tetragonal Y$_{4}$Ti$_{4}$Sn$_{3}$Ge (yttrium titanium tin germanide) in I4mm, No. 107 / DFT-PBEsol / computed E$_{gap}$ 0.00 eV
L12 TiPd$_{3}$, -0.75% biaxial strain in the (111) plane / DFT-PBEsol / volume 14.3 A^3/atom; vs observed: unstrained TiPd3 (Pm-3m): volume = 13.94 Å³/atom (diffraction)
cubic Nb$_{3}$Rh intermetallic in Fm-3m, No. 225 / HSEsol / DOS near E$_{F}$ (about ±0.2 eV) 0.442 states/eV per atom
B1 barium telluride, -1.5% biaxial strain in the (001) plane / DFT (r2SCAN) (remark: without LO-TO splitting) / top zone-centre optical mode 104 cm⁻¹
tetragonal Pb$_{2}$CaSbBr$_{2}$Cl in P4/mmm, No. 123 / DFT-PBEsol / volume 32.9 A^3/atom
cubic Ca$_{2}$AuSb (calcium gold antimonide) in Fm-3m, No. 225 / hybrid DFT (HSE06) / computed smallest direct gap 0.355 eV
triclinic HgGaBr$_{4}$ (mercury gallium bromide) in P-1, No. 2, at 1.5 GPa / r2SCAN+D3(BJ) / volume 28.6 A^3/atom
tetragonal Mg$_{2}$CdZn$_{2}$S$_{5}$ (magnesium cadmium zinc sulfide) in I-4m2, No. 119 / TASK / conduction-band effective mass 0.28 m_e
monoclinic Pb$_{2}$ZnSe$_{3}$ (lead zinc selenide) in Cc, No. 9 / DFT (r2SCAN) / volume 29.7 A^3/atom
trigonal GaAl$_{5}$N$_{6}$ (gallium aluminum nitride) in P3m1, No. 156 / DFT (r2SCAN) / computed E$_{gap}$ 3.46 eV
trigonal In$_{2}$B$_{4}$As$_{3}$Sb$_{3}$ in P3m1, No. 156 / DFT-PBEsol / volume 20.2 A^3/atom
tetragonal NbWAl intermetallic in I4mm, No. 107 / DFT-PBEsol / c$_{13}$ 131.8 GPa / c$_{33}$ 305.1 GPa / c$_{44}$ 94.41 GPa / directionally averaged bare plasma frequency 3.759 eV / in-plane Drude plasma frequency 3.576 eV / Drude ħω_p (c-axis component) 4.100 eV